Simulation summary

1. (010) monoclinic CsGeBr2Cl surface [Cm, #8], 12.0 Å slab: HSE06@PBE theoretical smallest direct gap 3.465 eV
2. ZnTe [P63mc], (10-10) surface, 11.1 Å film: HSE06@PBE theoretical smallest direct gap 2.172 eV; vs measured: bulk ZnTe (cubic, F-43m): band gap 2.25 eV (300 K)
3. α-CdSO4 [Pmn21]: HSE06@PBE theoretical smallest direct gap 5.098 eV
4. (0001) β-silicon nitride surface, 7.3 Å slab: HSEsol theoretical smallest direct gap 3.247 eV; vs measured: bulk Si3N4 (cubic spinel, Fd-3m): band gap 4.8 eV (powder, soft X-ray absorption and emission spectroscopy)
5. rock-salt NaF [Fm-3m], (001) surface, 6.8 Å film: r2SCAN+D3(BJ) theoretical smallest direct gap 6.657 eV; vs measured: bulk NaF (Fm-3m): optical gap 10.6 eV (lowest absorption peak)
6. CdSnI3Br [Cm]: PBE0@PBE theoretical smallest direct gap 3.617 eV
7. (11-20) trigonal AlIn2As3 surface [P3m1, #156], 4.3 Å slab: HSEsol theoretical smallest direct gap 2.424 eV
8. MgZn3S2Se2 [P3m1], (11-20) surface, 5.9 Å film: HSE06@PBE theoretical smallest direct gap 3.564 eV
9. SrSnS3 [Pnma], (010) surface, 7.7 Å film: LDA theoretical smallest direct gap 0.947 eV
10. (001) tetragonal Na4OBr2 surface [I4/mmm, #139], 21.8 Å slab: HSE06@PBE theoretical smallest direct gap 3.762 eV
11. (11-20) trigonal InGaAsSb surface [P3m1, #156], 6.5 Å slab: PBEsol theoretical smallest direct gap 1.060 eV
12. rocksalt magnesium sulfide: PW91 theoretical smallest direct gap 3.639 eV